First-principles data

Zn4Ge2O7(O3) (Imm2), (010) surface / DFT (r2SCAN) / surface energy 0.87 J/m²
tetragonal BaRh2Ga2 intermetallic (#139), (105) surface plane / DFT (r2SCAN) / surface energy 1.05 J/m²
cubic Nd4Sb3 (neodymium antimonide) (#220), (100) surface plane / r²SCAN+rVV10 / surface energy 1.08 J/m²
tetragonal Pd5SnSe2 (palladium tin selenide) (#139) / r²SCAN+rVV10 / total magnetic moment per atom 0.00 μ_B/atom
tetragonal BaMnAsF (#129), (001) surface plane / DFT (r2SCAN) (remark: may be polar) / surface energy 1.36 J/m²
monoclinic Ge2SiS6 (#15) / r²SCAN+rVV10 / theoretical density 2.92 g/cm^3 / energy relative to competing phases 47 meV per atom / E_coh 3.96 eV atom⁻¹
zircon-type HfSiO4 / PBE0 / static k value 11.2 [measured: static permittivity 9.71 (powder, LCR meter at 1 MHz)]
Cu2BeSnTe4 (I-4) / r²SCAN+rVV10 / lowest zone-center optical phonon frequency 58 cm-1 / highest phonon frequency at Γ with the non-analytical term correction 437 cm-1 / 1/ε_∞ − 1/ε_0 0.00788
trigonal Ge2Sb2Se5 (#164), (0001) surface plane / r²SCAN+D4 / E_vac − E_VBM 5.27 eV
wurtzite-derived ZnSiN2, carriers: electrons / HSE06 with spin-orbit coupling where it matters, at 300 K / n-type DOS effective mass m_d* at the HSE06 level 0.35 m_e
rhombohedral BaHf(BO3)2 (#167) / a fit to the RPA's screening (on r²SCAN's bands) / inverse screening length μ 1.40 Å⁻¹
monoclinic Ag2GeS3 (#9) / DFT (r2SCAN) / shear modulus μ 16 GPa / elastic modulus (E) 41 GPa
ullmannite-type PdSbTe / rev-vdW-DF2 / theoretical density 8.19 g/cm^3 / energy relative to competing phases -30 meV per atom / density of states at the Fermi energy 0.46 per eV per atom
tetragonal Sc2Bi intermetallic (#129) / Meep, on r²SCAN / wire-grid polarizer extinction ratio at 193 nm 19.1 dB / WGP transmittance at 193 nm 32 %
orthorhombic CdVO3 (cadmium vanadium oxide) (#62) / r²SCAN+rVV10 / theoretical density 5.31 g/cm^3 / energy relative to competing phases -2 meV per atom / E_coh 5.10 eV atom⁻¹
D023-ZrGa3 (#139) / anisotropic Eliashberg theory in r²SCAN / r2SCAN superconducting critical temperature from the anisotropic Eliashberg equations with any spin–orbit coupling (SOC) correction applied 0.0 K
monoclinic Cu2HgSnSeS3 (#8) / DFT (r2SCAN) / computed energy band gap 0.00 eV
rhombohedral NiHfF6 (nickel hafnium fluoride) (#148) / DFT (r2SCAN) / computed energy band gap 3.63 eV
trigonal Ag2CrO2 (silver chromium oxide) (#164) / DFT (r2SCAN) / total magnetic moment per atom 0.55 μ_B/atom
La2ZnO4 (Pnma) / hybrid DFT (HSE06) / lattice thermal conductivity κ_a at 300 K (Boltzmann transport, HSE06 hybrid functional) 3.58 W/mK / lattice thermal conductivity κ_b at 300 K from HSE06 BTE calculations 4.33 W/mK / c-axis κ_l at T = 300 K obtained by solving the BTE at the HSE06 level 2.62 W/mK / MFP below which phonons contribute 50% of κ_lat at 300 K (HSE06, BTE) 51.3 nm / Tr(κ_L)/3 of the isotope-pure crystal at 300 K from the phonon Boltzmann equation with HSE06 3.52 W/mK / four-phonon scattering rate normalized to the total rate for heat-carrying phonons at 300 K (BTE at the HSE06 level) 7.0 %
cubic Cu6CoO8Cl (#225) / r²SCAN+U / bulk modulus B_0 163 GPa
trigonal AgScS2 (silver scandium sulfide) (#164) / DFT (r2SCAN) / ΔE_f -1.43 eV atom⁻¹
RhAuBi4 (P21/c) / r²SCAN+rVV10 / bulk modulus B_0 84 GPa
orthorhombic CaAl2Se4 (calcium aluminum selenide) (#66) / hybrid DFT (HSE06) / computed direct gap E_g^dir 4.06 eV
orthorhombic Sm2Pt3Ga5 intermetallic (#72) / r²SCAN with the coupling to phonons / electronic specific heat coefficient γ calculated with r2SCAN 16.51 mJ/(mol K²)
chalcopyrite CdSnAs2 (I-42d) / r²SCAN+rVV10 (remark: without scattering by electrons) / lattice thermal conductivity κ_a at 300 K from r2SCAN BTE calculations 7.97 W/mK / κ_L along b at 300 K (r2SCAN, phonon BTE) 7.97 W/mK / c-axis lattice thermal conductivity at 300 K from the Boltzmann transport equation with r2SCAN 7.96 W/mK / direction-averaged phonon thermal conductivity of the isotopically pure crystal at 300 K from the Boltzmann transport equation with r2SCAN 8.07 W/mK / κ_L along the highest-κ direction at 300 K (r2SCAN, BTE) 7.97 W/mK [measured: thermal conductivity 7.5 W/(m K) (polycrystal, 300 K)]
tetragonal MgZn3Se4 (magnesium zinc selenide) (#121) / DD-r²SCANH with spin-orbit coupling / computed energy band gap 3.08 eV
MgIn2S4 (P4122), (210) surface / r²SCAN+rVV10 / surface energy 0.72 J/m²
orthorhombic ScAl3N4 (scandium aluminum nitride) (#38) / r²SCAN with independent particles and HSE06's gap, at 589 nm / Δn at 589 nm (for hν < direct E_g) 0.024 / sub-direct-gap refractive index n(589 nm) 2.22
hexagonal Y9Mg4Co intermetallic (#194) / DFT (r2SCAN) / ΔE_f -0.09 eV atom⁻¹
beta-FeMoO4 (C2/m) / r²SCAN+U / theoretical density 4.33 g/cm^3 / energy relative to competing phases 19 meV per atom [measured: density 4.368 g/cm³ (β (MnMoO4 type, monoclinic), X-ray density)]
garnet-type Sr3Sc2Ge3O12 / r²SCAN with independent particles and HSE06's gap, where absorption reaches 1 per μm / E(α = 1 μm⁻¹) 5.44 eV